Rb₂Ge₃Br₈ (No. 12) | r2SCAN+rVV10 | calculated minimum vertical gap between the valence and conduction bands: 2.99 eV
KNiRhF6 (Imma) | HSE06 | calculated minimum vertical gap between the valence and conduction bands: 3.67 eV
Sr₂SiO₄ (No. 11) | r2SCAN | calculated minimum vertical gap between the valence and conduction bands: 5.28 eV
CsBiF₄ (No. 63) | HSE06 | calculated minimum vertical gap between the valence and conduction bands: 4.66 eV | calculated band gap with SOC: 3.63 eV | calculated smallest direct gap including spin–orbit coupling (SOC): 3.63 eV
YNbO₂(TeO₃)₂ (No. 64) | HSE06 | calculated minimum vertical gap between the valence and conduction bands: 4.08 eV | calculated band gap with SOC: 3.99 eV | calculated smallest direct gap including spin–orbit coupling (SOC): 4.07 eV
costibite CoSbS | HSE06 | calculated minimum vertical gap between the valence and conduction bands: 1.13 eV | calculated band gap with SOC: 0.57 eV | calculated smallest direct gap including spin–orbit coupling (SOC): 1.14 eV [lab value: CoSbS (Pbca): band gap 0.69 eV (thermal gap from high-temperature resistivity, Arrhenius fit of resistivity), optical gap 0.62 eV (roughly, below 200 K, by extrapolating the optical absorption edge, on a single crystal)]
NaCmBr₄ (No. 2) | r2SCAN+rVV10 | calculated minimum vertical gap between the valence and conduction bands: 3.34 eV
Cs₂Cu₂CrS₄ (No. 132) | r2SCAN | calculated minimum vertical gap between the valence and conduction bands: 0.80 eV
MgSb₂F₁₂ (No. 2) | GW (G0W0 from r2SCAN) | calculated minimum vertical gap between the valence and conduction bands: 9.67 eV | spectral weight of the quasiparticle peak at the VBM: 0.80 | CBM quasiparticle weight Z: 0.87 | calculated band gap with SOC: 9.66 eV | calculated smallest direct gap including spin–orbit coupling (SOC): 9.68 eV
VWO4 (Pna21) | HSE06 | calculated minimum vertical gap between the valence and conduction bands: 0.41 eV
PbInPuBr₆ (No. 163) | HSE06 | calculated minimum vertical gap between the valence and conduction bands: 2.62 eV
K₂NdIO₆ (No. 225) | HSE06 (remark: 4f levels left out) | calculated minimum vertical gap between the valence and conduction bands: 4.26 eV | calculated band gap with SOC: 4.23 eV | calculated smallest direct gap including spin–orbit coupling (SOC): 4.26 eV
Ba₄Au₂AsP (No. 10) | HSE06 | calculated minimum vertical gap between the valence and conduction bands: 1.08 eV | calculated band gap with SOC: 0.94 eV | calculated smallest direct gap including spin–orbit coupling (SOC): 0.96 eV
Bi₂NiRuO₆ (No. 14) | HSE06 | calculated minimum vertical gap between the valence and conduction bands: 2.03 eV
BaPdO₃ (No. 12) | HSE06 | calculated minimum vertical gap between the valence and conduction bands: 2.47 eV | calculated band gap with SOC: 2.36 eV
CaCu₃Mn₂Ru₂O₁₂ (No. 12) | HSE06 | calculated minimum vertical gap between the valence and conduction bands: 0.39 eV